Simulation summary

ordered Zr₀.₅Ti₀.₅O₂ (space group Pmc2₁)
functional: PBE0
theoretical maximum bandgap in the neighbourhood of the Fermi energy: 5.139 eV
theoretical E_LUMO − E_HOMO: 5.139 eV
measured: Zr0.5Ti0.5O2 (alloy, Pbcn): band gap = 3.65 eV (diffuse reflectance at room temperature)

Co₂AgCu (space group Cm), (010) facet, d_slab = 7.7 Å
functional: EAM (force field)
specific surface energy: 1.61 J m⁻²

ordered Sc₀.₅Al₀.₅N (space group P3m1), (112̄0) facet, d_slab = 10.0 Å
functional: PBEsol
E_vac − E_CBM: 2.09 eV

ordered Cd₀.₅Zn₀.₅S (space group P3m1)
functional: CHGNet 0.3.0+D3(BJ) (machine-learned potential)
volume per atom: 22.1 A^3/atom

TaS2, sheet
functional: PBEsol
electron work function: 5.15 eV

fcc Cu, (110) facet, d_slab = 5.0 Å
functional: revPBE
electron work function: 3.92 eV
measured: work function = 4.48 eV (fcc, single crystal, (110) face, photoemission)

MgCuAs (space group P4/nmm), carbon at the arsenic position (C_As), 1 out of 8
functional: PBEsol
a-axis lattice constant: 3.880 angstrom
lattice parameter c: 6.208 angstrom
⟨d⟩ from the doped site to its 9 NNs: 2.426 angstrom
change in average atomic volume: -4.216 %

half-Heusler TiPtGe (space group F-43m), Ni substituting for Pt, 1 in 8
functional: PBE
a-axis lattice constant: 5.950 angstrom
⟨d⟩ from the doped site to its 8 NNs: 2.499 angstrom
change in average atomic volume: -1.821 %

WO₂ (space group P6₃/mmc)
functional: PBE+D3(BJ)
a-axis lattice constant: 2.831 angstrom
lattice parameter c: 10.04 angstrom
crystallographic density D_x: 10.29 g cm⁻³
average distance from each atom to its closest neighbor: 2.051 angstrom
average distance from W to its 6 nearest neighbors: 2.051 angstrom
measured: WO2 (monoclinic, P21/c): density = 10.82 g/cm³ (X-ray density)

TiCoNiSi₂ (space group I4̄m2)
functional: PBE
density of states within about 0.2 eV of the Fermi energy: 0.762 states/eV per atom

SnGeSb2Se2Te3 (space group Cm)
functional: PBEsol
crystallographic density D_x: 6.139 g cm⁻³
average distance from each atom to its closest neighbor: 2.811 angstrom
a-axis lattice constant: 13.34 angstrom
unit-cell edge length b: 5.909 angstrom
lattice parameter c: 9.264 angstrom
β (conventional cell): 133.7 degrees

PtSeTe (space group P3m1)
functional: PBEsol
a-axis lattice constant: 3.916 angstrom
lattice parameter c: 4.932 angstrom

stannite-type Cu₂ZnSnSe₄, phosphorus at the selenium position (P_Se), 1 out of 16
functional: MACE-MPA-0 (machine-learned potential)
substitutional energy: 0.63 eV

α-cristobalite SiO2 (space group P43212)
functional: r2SCAN+D4
theoretical energy band gap: 6.27 eV
measured: SiO2 (amorphous, fused silica): band gap = 8.9 eV

Rb₂KF₃ (space group C2/c)
functional: PBEsol
Hill-averaged shear modulus G_H: 15.41 GPa
E_Hill: 39.45 GPa
highest phonon frequency at q = 0 for the cell used in the calculation: 247.8 cm^-1
energy of mixing ΔE_mix (reference states: KF and RbF, both in space group Fm3̄m): 5.560 meV atom⁻¹
Poisson's ratio (Hill): 0.280
aggregate compressional wave velocity V_P: 3.783 km/s

zinc-blende BP (space group F4̄3m), (110) facet, d_slab = 19.2 Å
functional: PBE
E_vac − E_CBM: 5.12 eV

CsCl-type NiAl, (110) facet, d_slab = 12.2 Å
functional: PBE
theoretical energy band gap: 0.00 eV
measured: bulk NiAl (CsCl structure, Pm-3m): band gap = 0 eV (metallic, no gap)

Al2CTe (space group R3m), (11-20) surface, 7.3 Å film
functional: PBEsol
specific surface energy: 0.60 J m⁻²

Rh₂O₃ (space group R3̄c)
functional: PBE0@PBE
theoretical smallest valence-to-conduction band gap at the same k-point: 2.925 eV
measured: Rh2O3 (III, Pbca): band gap = 1.2 eV

Ge3N4 (space group P31c), neutral Ge vacancy (site 2 of 2), 28-atom cell
functional: PBE
total spin moment per cell: 4 μB
highest spin moment of any atom: 1.051 μB

FeB-type MnB (space group Pnma)
functional: LDA
magnetization M: 0.80 μ_B/atom
measured: saturation moment per atom = 0.96 μB (extrapolated to 0 K)

rutile VO2 (space group P42/mnm), (100) surface, 11.3 Å film
functional: PBE
density of states within about 0.2 eV of the Fermi energy: 0.443 states/eV per atom
degree of spin polarisation around E_F: 90.78 %
highest spin moment of any atom: 1.278 μB

In₂AlP₃ (space group Cc), (010) facet, d_slab = 3.5 Å
functional: LDA
E_vac − E_CBM: 3.56 eV

LaNiSi (space group I41md), (100) surface, 10.5 Å film
functional: RPBE
density of states within about 0.2 eV of the Fermi energy: 0.774 states/eV per atom

Sr₂CaF₆ (space group P3̄m1), (112̄0) facet, d_slab = 3.9 Å
functional: HSE06@PBE
ionization potential (IP): 8.87 eV

NiO (space group R3̄m)
functional: PBE
theoretical maximum bandgap in the neighbourhood of the Fermi energy: 0.969 eV
theoretical E_LUMO − E_HOMO: 0.969 eV
measured: band gap = 4.0 eV (powder, O K-edge x-ray emission and absorption)

ZrTiGeSi₃ (space group C2), (100) facet, d_slab = 8.7 Å
functional: r2SCAN
density of states within about 0.2 eV of the Fermi energy: 0.421 states/eV per atom

bcc Ba
functional: PET-MAD-S 1.6 (machine-learned potential)
volume per atom: 63.0 A^3/atom
measured: volume = 63.44 Å³/atom (300 K, diffraction)

IrCo₂ (space group P3̄m1)
functional: PBE
magnetization M: 1.20 μ_B/atom

wurtzite BN, (112̄0) facet, d_slab = 3.8 Å
functional: PBEsol
ionization potential (IP): 6.26 eV

Ge4Si3 (space group Cm)
functional: rVV10
theoretical maximum bandgap in the neighbourhood of the Fermi energy: 0.353 eV
theoretical E_LUMO − E_HOMO: 0.353 eV

GeZrO₄ (space group Cmmm), (100) facet, d_slab = 6.6 Å
functional: MACE-MPA-0 (machine-learned potential)
specific surface energy: 0.52 J m⁻²